1. trigonal MgCdZn<sub>4</sub>Te<sub>6</sub> (P3m1): GGA-PBEsol mean atomic volume 29.9 A^3/atom
2. monoclinic Ba<sub>2</sub>PbWO<sub>6</sub> (C2/m): r²SCAN mean atomic volume 16.2 A^3/atom
3. monoclinic C<sub>5</sub>H<sub>8</sub>O<sub>3</sub>S<sub>2</sub> (P2<sub>1</sub>/c): PET-MAD-S 1.6+D3(BJ) (machine-learned potential) mean atomic volume 11.1 A^3/atom [experiment: volume = 11.37 Å³/atom (150 K, diffraction)]
4. baddeleyite-type TiO2 (P21/c), +2% uniaxial strain along [010]: r²SCAN mean atomic volume 9.8 A^3/atom [experiment: unstrained TiO2 (P21/c): volume = 8.68 Å³/atom (diffraction)]
5. monoclinic Ga<sub>6</sub>PAs<sub>5</sub> (Cm), under biaxial strain of -2% in the (010) plane: GGA-PBEsol mean atomic volume 21.6 A^3/atom
6. CF4 (C2/c), at 4 GPa: LDA mean atomic volume 9.4 A^3/atom [experiment: CF4 (C2/c) at ambient pressure: volume = 13.28 Å³/atom (diffraction)]
7. triclinic ZrS<sub>2</sub>I<sub>2</sub> (P-1), under biaxial strain of +1% in the (001) plane: SevenNet-0+D3(BJ) (machine-learned potential) mean atomic volume 29.1 A^3/atom
8. monoclinic ordered Sc<sub>0.75</sub>Al<sub>0.25</sub>N (C2/m): r²SCAN mean atomic volume 10.7 A^3/atom
9. rhombohedral MgPb<sub>2</sub>Sn<sub>2</sub>Te<sub>5</sub> (R3m): r²SCAN mean atomic volume 32.2 A^3/atom
10. trigonal CuSiF<sub>6</sub> (copper silicofluoride) (P-31c): SevenNet-l3i5 (machine-learned potential) mean atomic volume 11.0 A^3/atom
11. Pt2Co3 (P-3m1): BLYP mean atomic volume 15.7 A^3/atom
12. orthorhombic CuMoO<sub>4</sub> (cupric molybdate) (Cmcm), +2.4% strain applied along the [100] axis: r²SCAN mean atomic volume 12.8 A^3/atom [experiment: unstrained CuMoO4 (P-1): volume = 12.68 Å³/atom (diffraction)]
13. Mo3PtS4Te4 (P2/m): r2SCAN+rVV10 mean atomic volume 25.1 A^3/atom
14. orthorhombic Bi<sub>2</sub>O<sub>2</sub>S (bismuth oxysulphide) (Pnnm), under biaxial strain of +1.5% in the (100) plane: GGA-PBEsol mean atomic volume 17.7 A^3/atom
15. monoclinic Mg<sub>2</sub>Cd<sub>3</sub>ZnO<sub>6</sub> (P2/m), -1% strain applied along the [010] axis: SevenNet-l3i5 (machine-learned potential) mean atomic volume 12.3 A^3/atom
16. orthorhombic BaSrRu<sub>2</sub>O<sub>6</sub> (Imm2): GGA-PBEsol mean atomic volume 12.3 A^3/atom
17. trigonal La<sub>9</sub>Ni<sub>2</sub>Sn<sub>3</sub> (P-3m1): PET-OMat-S (machine-learned potential) mean atomic volume 31.3 A^3/atom
18. orthorhombic NaLi<sub>2</sub>AgI<sub>4</sub> (Aem2): r²SCAN mean atomic volume 36.1 A^3/atom
19. hexagonal Ni<sub>2</sub>Cu<sub>2</sub>InSb (P-6m2): PET-OMat-S (machine-learned potential) mean atomic volume 14.8 A^3/atom
20. monoclinic SrCd<sub>4</sub>O<sub>5</sub> (C2/m): GGA-PBEsol mean atomic volume 13.7 A^3/atom
21. triclinic C<sub>9</sub>H<sub>7</sub>N<sub>3</sub>OS (P-1): rVV10 mean atomic volume 10.4 A^3/atom [experiment: volume = 10.97 Å³/atom (298 K, diffraction)]
22. monoclinic Ba<sub>2</sub>Bi<sub>2</sub>O<sub>5</sub> (P2<sub>1</sub>/c): r²SCAN mean atomic volume 18.8 A^3/atom
23. W3Co2Al3 (P-62m), +2.4% biaxial strain in the (11-20) plane: EAM (force field) (remark: doubtful: the cells may differ in a second way, such as a distortion that only some of them made, so their differences needn't come from the stated change) mean atomic volume 16.1 A^3/atom
24. triclinic Fe<sub>3</sub>AlInSi<sub>3</sub> (P-1), under biaxial strain of -1% in the (001) plane: r²SCAN mean atomic volume 12.6 A^3/atom